hcp Tm in P6_3/mmc was studied in HSE06+D3, where its volume per atom equals 29 Å3/atom. Measurements on it find a volume of 30.10 Å³/atom (diffraction).

monoclinic Co2O3Te in C2/c was studied in r2SCAN, where its AFM–PM transition temperature TN equals 86 K, its mean-field ordering temperature equals 166 K, its paramagnetic Curie–Weiss temperature equals -190 K, its magnon bandwidth equals 33 meV, its fastest spin-wave speed equals 14 km/s and its min. magnon speed equals 3.9 km/s.

cubic Au4BiSb in F-43m was studied in r2SCAN, where its Au-site Vzz equals -27.9 ×10²¹ V/m², its asymmetry parameter of the electric field gradient at Au equals 0.00, its absolute value of eQV_zz/h at the gold nucleus equals 369 MHz and its highest-frequency Au NQR line equals 185 MHz.

Nb on Hf's site in Y2Hf2O5Se2 in I4/mmm was studied in r2SCAN with HSE06 band edges (remark: further charges may be stable), where its (0/+) level relative to the valence band maximum equals 1.64 eV, its donor ionization energy (0/+) equals 1.46 eV and its (-/0) level's depth below the conduction band minimum equals 0.50 eV.

A Cl dopant on an O site in orthorhombic K2O3Ti in Cmcm (growth environment most conducive to this defect, lattice site 4c (0, 0.84, 0.25)) was studied in r2SCAN with HSE06 band edges, where its ΔEf(q = +1) with the Fermi energy at the VBM equals -1.85 eV and its ΔEf(q = 0) with the Fermi energy at the VBM equals 1.96 eV.

rhombohedral As2SnZn in R3m was studied in r2SCAN+rVV10, where its root mean square atomic displacement (Zn, ∥ c, 298 K) equals 0.124 Å, its r.m.s. amplitude of thermal vibration of Zn transverse to the c-axis at T = 298 K equals 0.117 Å, its root mean square atomic displacement (Sn, ∥ c, 298 K) equals 0.107 Å, its r.m.s. amplitude of thermal vibration of Sn transverse to the c-axis at T = 298 K equals 0.101 Å, its root mean square atomic displacement (As, ∥ c, 298 K) equals 0.103 Å and its r.m.s. amplitude of thermal vibration of As transverse to the c-axis at T = 298 K equals 0.104 Å.

La3MgC4 in C2/m was studied in r2SCAN, where its C55 equals 38.9 GPa, its C15 equals -6.4 GPa, its C25 equals -29.0 GPa and its C35 equals 8.8 GPa.

the 4H-SiC/a-Ti0.9Tb0.1O1.95 interface was studied in r2SCAN with hybrid band edges (remark: a learned potential made the glass; this method failed a lab check: barrier for electrons; 4f levels left out), where its conduction band offset Ec(Ti0.9Tb0.1O1.95) − Ec(4H-SiC) equals -0.295 eV.